Calculated properties

Compound & Symmetry & Case & Functional & Remark & Result & lab value \\
\hline
Sr₂MgTeO₆ & C2/m & point defect Te(Mg) & r²SCAN with HSE06 band edges & further charges may be stable & emission width at 300 K (electron capture at charge +4) 0.58 eV & - \\
CaAl₉ZrO₁₅(BO₃) & P6₃/m & point defect V(Al)⁰, site 6h at 0.01 0.34 0.25, Al-rich & r2SCAN & - & unrelaxed formation energy 14.03 eV; change of net moment 1 μB & - \\
TiSeS & P63mc & - & r²SCAN+rVV10 & - & nearest neighbours (Ti–S) 2.41 Å; nearest neighbours (Ti–Se) 2.56 Å & - \\
Pr₄N₂Te₃ & Pnma & (001) facet, Te termination above Pr & r²SCAN+rVV10 & - & surface energy 0.8 J/m² & - \\
spinel MgSc2Se4 & Fd-3m & interstitial Se & r²SCAN with HSE06 band edges & - & unpaired electrons (charge +2) 0.00; unpaired electrons (charge +1) 1; unpaired electrons (charge 0) 0.00 & - \\
CaGeSiO₅ & C2/c & point defect V(Si), in the growth that favours it most & r²SCAN with HSE06 band edges & - & formation energy with Fermi level in mid gap 5.28 eV & - \\
hexagonal La2O3 & P-3m1 & Ge on La's site next to interstitial H & PBE0 & the host may rearrange around Ge_La–H_i(-2) & binding energy (positive if they attract) (Ge_La(-1) + H_i(-1) → Ge_La–H_i(-2)) 0.24 eV & - \\
Bi₆TeO₁₂ & R-3 & point defect V(O), site 18f at 0.04 0.2 0.39 & HSE06 & further charges may be stable & transition level above valence band (+2/0) 2.07 eV; transition level below conduction band (+2/0) 1.46 eV & - \\
strontium titanate & Imma & (011) facet, SrO₂ termination above Ti, from the bulk band edges & r2SCAN & - & ionization potential 5.0 eV & SrTiO3 (cubic perovskite, Pm-3m): ionisation energy = 7.5 eV ((001) face, photoelectron spectroscopy) \\
Sr₂MgSb₂ & Cmc2₁ & point defect V(Sb), site 4a at 0 0.44 0.79 & r²SCAN+rVV10 with HSE06 band edges & - & zero phonon line (electron capture at charge +2) 0.90 eV; relaxation energy (electron capture at charge +2) 0.31 eV; mean phonon energy (electron capture at charge +2) 17 meV; lower bound on the Huang Rhys factor (electron capture at charge +2) 18.3; classical barrier to nonradiative capture (electron capture at charge +2) 0.27 eV; emission peak if radiative (electron capture at charge +2) 0.59 eV & - \\
Y₂Mn₂Si₂C & C2/m & (20-1) facet, a half-occupied layer of C termination above Y & r2SCAN & - & tensile surface stress averaged over directions 0.3 N/m & - \\
AgTaS₃ & Cmcm & (001) facet, a half-occupied layer of Ag termination above S & r2SCAN & - & outer atoms move out from slab middle (Ag) -1.11 Å & - \\